tetragonal Zn₂SSe (space group I4̄2d) | HSE06+BSE | BSE refractive index at 589 nm 2.742
NaAlSe2 (space group I-42d) | HSE06+BSE | BSE refractive index at 589 nm 2.444
cubic SrSiO₃ (space group Pm3̄m), -1.5% (001) biaxial strain, out-of-plane dimension fixed | HSE06+BSE | BSE refractive index at 589 nm 1.968 [experiment: unstrained SrSiO3 (monoclinic): refractive index 1.637 (at 589 nm, larger of two listed indices)]
CsCl-type TlBr | G0W0+BSE | BSE refractive index at 589 nm 2.529 [experiment: refractive index 2.35 (at 750 nm)]
kyanite (Al₂SiO₅) (space group P1̄), -1.2% (100) biaxial strain | HSE06+BSE | BSE refractive index at 589 nm 1.749 [experiment: unstrained Al2SiO5 (kyanite, triclinic, P-1): refractive index 1.722 (at 589 nm, single value for biaxial crystal)]
orthorhombic Ca₄SiGeO₈ (space group Cmmm) | HSE06+BSE | BSE refractive index at 589 nm 1.971
A-type Y2O3 (space group P-3m1), -3% uniaxial strain along [11-20], other dimensions held | HSE06+BSE | BSE refractive index at 589 nm 2.164 [experiment: unstrained Y2O3 (phase not stated): refractive index 1.97 (at 589 nm, 7-coordinate polymorph)]
Ca4ZnO5 (space group I4), +1% biaxial strain in the (001) plane | HSE06+BSE | BSE refractive index at 589 nm 2.060
SiN2 (space group Pa-3), +2.4% biaxial strain in the (001) plane | HSE06+BSE | BSE refractive index at 589 nm 2.337
hexagonal Kr (space group P6₃/mmc), at 8 gigapascals | HSE06+BSE | BSE refractive index at 589 nm 1.756 [experiment: Kr (solid, Fm-3m) at ambient pressure: refractive index 1.367 (at 589 nm, 67 K)]
Ruddlesden-Popper Ba₂SnO₄ (space group I4/mmm), shear strain of +4.5% between the [110] and [001] directions | HSE06+BSE | BSE refractive index at 589 nm 2.135
LaLuAl2O6 (space group P-3m1), at 20 GPa | HSE06+BSE | BSE refractive index at 589 nm 2.004
monoclinic SrHOBr (space group C2/m) | HSE06+BSE | BSE refractive index at 589 nm 1.858
orthorhombic ScGa₂YN₄ (space group Pmm2) | HSE06+BSE | BSE refractive index at 589 nm 2.674
orthorhombic PbH₃Br (space group Cmc2₁) | HSE06+BSE | BSE refractive index at 589 nm 2.194
triclinic C₁₀H₁₈Br₂N₄S₂Sn (space group P1̄), under uniaxial strain of +2.4% in the [010] direction | HSE06+BSE | BSE refractive index at 589 nm 2.053